Computed values

monoclinic Cu$_{2}$PbGeS$_{2}$Se$_{2}$ in C2, no. 5 by MACE-MPA-0 (machine-learned potential) -> min. optical phonon freq. at Γ (imag. as negative) 33.32 cm⁻¹
rhombohedral CaLa$_{2}$GeO$_{6}$ in R$\bar{3}$, no. 148 by N12 -> E$_{f}$ -2.87 eV atom⁻¹
rhombohedral Ag$_{2}$Zn$_{3}$In$_{3}$ intermetallic in R32, no. 155, using the Ag$_{2}$Zn$_{3}$Al$_{3}$ cell parameters by HSE -> near-Fermi-level density of states (DOS, window half-width ≈ 0.2 eV) 0.116 states/eV per atom
beta-tin(II) sulfide, uniaxial strain ε = +0.8% along [010] by HSEsol (remark: doubtful: the k-points may have missed a band edge, or a crossing of bands) -> theoretical minimum direct band gap 1.113 eV [measured: unstrained SnS (alpha-SnS, orthorhombic Pnma): smallest direct gap 1.39 eV (single crystal, 27 K, spectroscopic ellipsometry)]
orthorhombic ZnHF in Pmn2$_{1}$, no. 31 by WC -> directionally averaged hole effective mass (harmonic mean) 0.536 mₑ, median photon energy of the optical transitions 5.540 eV
cubic SnS$_{2}$ (tin(IV) sulfide) in Fd$\bar{3}$m, no. 227 by HSE -> mean atomic volume 23.5 Å^3/atom
MnCo in Pnma by r²SCAN -> mean atomic volume 10.1 Å^3/atom
hexagonal Ca$_{3}$N$_{2}$ (calcium nitride) in P6$_{3}$/mmc, no. 194 by HSE12 -> theoretical E$_{g}$ 1.88 eV [measured: Ca3N2 (α, anti-bixbyite, Ia-3): band gap 1.55 eV]
Ce2IrRh5B2 in I4/mmm by r²SCAN (remark: doubtful: it includes the strain energy of another functional's geometry) -> E$_{f}$ -0.76 eV atom⁻¹
tetragonal Fe$_{7}$Co$_{5}$PtNi intermetallic in P4mm, no. 99, P = 5 GPa by r²SCAN -> net spin moment 2.22 μB/atom
monoclinic Fe$_{2}$Au$_{6}$Ni intermetallic in C2/m, no. 12 by r2SCAN+SOC -> theoretical E$_{g}$ 0.00 eV
cubic tantalum germanide (Ta$_{7}$Ge) in Pm$\bar{3}$, no. 200 by GGA-PBEsol -> mean atomic volume 17.4 Å^3/atom
tetragonal PdCuSn$_{4}$ intermetallic in P4/mmm, no. 123 by r2SCAN+SOC -> near-Fermi-level density of states (DOS, window half-width ≈ 0.2 eV) 0.350 states/eV per atom
Ta2W2Cu in I4/mmm by HSE -> min. optical phonon freq. at Γ (imag. as negative) 99.98 cm⁻¹
Ni2CoCuIn2 in P3m1, -3% biaxial strain in the (0001) plane by GGA-PBEsol -> lattice constant a 4.096 angstrom, cell parameter along the c axis 5.334 angstrom, volumetric mass density 10.06 g/cm3, average nearest-neighbour interatomic distance 2.516 angstrom, shortest Cu–neighbor distance in the first coordination shell 2.509 angstrom, maximum first-shell Cu–neighbour separation r$_{max}$ 2.908 angstrom
trigonal TiPt$_{2}$S$_{5}$Se in P3m1, no. 156, (0001) plane strained biaxially by -1% by HSE06+D3(BJ) -> theoretical E$_{g}$ 0.46 eV